{"formula": "Sc2TaNbRu4Si4", "sg": "Pm", "case": "under +2.25% shear between [001] and [100]", "xc": "SCAN", "density of states N(E) averaged over approximately EF ± 0.4 eV [states/eV per atom]": 0.474}
{"formula": "tetragonal LaOCl", "measured": "volume = 19.46 Å³/atom (diffraction)", "xc": "LAK", "atomic volume [Å^3/atom]": 20.2}
{"formula": "HfTiN2", "sg": "P4/mmm", "xc": "MACE-MPA-0 (machine-learned potential)", "G_VRH [GPa]": 137.3, "E_Hill [GPa]": 351.7, "elastic stiffness coefficient c11 [GPa]": 452.9, "elastic stiffness coefficient c12 [GPa]": 208.3, "elastic stiffness coefficient c13 [GPa]": 141.6, "elastic stiffness coefficient c33 [GPa]": 518.1}
{"formula": "intermetallic W2CuNiAl8", "sg": "P4/mmm", "xc": "GGA-PBE", "density of states N(E) averaged over approximately EF ± 0.4 eV [states/eV per atom]": 0.190}
{"formula": "vacancy-ordered double perovskite Cs2SnI6", "xc": "HSE", "theoretical bandgap [eV]": 0.71}
{"formula": "Sr2TiVO6 (strontium titanium vanadium oxide)", "sg": "P4/mmm", "xc": "PBEsol+U", "density of states N(E) averaged over approximately EF ± 0.2 eV [states/eV per atom]": 0.195, "near-EF spin polarization [%]": 100, "max. atomic spin moment ms [μB]": 1.065}
{"formula": "InGaSbAs", "sg": "Cm", "xc": "GGA-PBEsol", "mean distance between the antimony site and the 4 closest atoms [Å]": 2.684}
{"formula": "HfTi2NiSi4", "sg": "Pm", "case": "-1% biaxial strain in the (010) plane", "xc": "GGA-PBEsol", "density of states N(E) averaged over approximately EF ± 0.2 eV [states/eV per atom]": 0.529, "E_strain [meV/atom]": 2.212, "average in-plane stress (σxx + σyy)/2 (tensile > 0) [GPa]": -2.397}